DFT results

## SrZrN2 (No. 166)
PET-MAD-S 1.6 (machine-learned potential) results
remark: without LO-TO splitting
highest phonon wavenumber at q = 0 (without LO–TO splitting): 601 cm-1

## NbWO4 (No. 65)
GGA-PBEsol results
remark: without LO-TO splitting
highest phonon wavenumber at q = 0 (without LO–TO splitting): 700 cm-1

## AuSn3 (No. 123)
PET-OMat-S (machine-learned potential) results
remark: without LO-TO splitting
highest phonon wavenumber at q = 0 (without LO–TO splitting): 129 cm-1

## CoPt (Pm-3m)
RPBE results
remark: without LO-TO splitting
highest phonon wavenumber at q = 0 (without LO–TO splitting): 189 cm-1

## YBi2O4Cl (No. 123), uniaxial [001] strain of +1.5%
GGA-PBE results
remark: without LO-TO splitting
highest phonon wavenumber at q = 0 (without LO–TO splitting): 518 cm-1

## Sc2CaZrO6 (No. 146)
rigid-ion Morse (force field) results
remark: without LO-TO splitting
highest phonon wavenumber at q = 0 (without LO–TO splitting): 766 cm-1

## AsGa2AlN4 (P-42m)
SevenNet-l3i5 (machine-learned potential) results
remark: without LO-TO splitting
highest phonon wavenumber at q = 0 (without LO–TO splitting): 625 cm-1

## V6SiAs (No. 200)
PET-OMAD-S (machine-learned potential) results
remark: without LO-TO splitting
highest phonon wavenumber at q = 0 (without LO–TO splitting): 355 cm-1

## CaGaSnH (No. 156)
DFT-LDA results
remark: without LO-TO splitting
highest phonon wavenumber at q = 0 (without LO–TO splitting): 1299 cm-1

## MoAg (No. 65), -1% biaxial strain parallel to (100)
GGA-PBE results
remark: without LO-TO splitting
highest phonon wavenumber at q = 0 (without LO–TO splitting): 200 cm-1

## TiWTe8 (No. 89)
GGA-PBEsol results
remark: without LO-TO splitting
highest phonon wavenumber at q = 0 (without LO–TO splitting): 242 cm-1

## Pb2SnI6 (No. 164), +1.5% biaxial strain parallel to (0001)
rVV10 results
remark: without LO-TO splitting
highest phonon wavenumber at q = 0 (without LO–TO splitting): 132 cm-1

## ZnAl (R-3m), +3% biaxial strain in the (0001) plane
PET-OMAD-S (machine-learned potential) results
remark: without LO-TO splitting
highest phonon wavenumber at q = 0 (without LO–TO splitting): 300 cm-1

## half-Heusler HfNiSi, +1.5% biaxial strain parallel to (001)
GGA-PBEsol results
remark: without LO-TO splitting
highest phonon wavenumber at q = 0 (without LO–TO splitting): 317 cm-1

## hcp Al (P63/mmc)
DFT-LDA results
remark: without LO-TO splitting
highest phonon wavenumber at q = 0 (without LO–TO splitting): 315 cm-1

## PtS2 (No. 164)
DFT-LDA results
remark: without LO-TO splitting
highest phonon wavenumber at q = 0 (without LO–TO splitting): 347 cm-1
measured: PtS2 (P-3m1): highest zone-centre phonon 343 cm⁻¹ (film, Raman)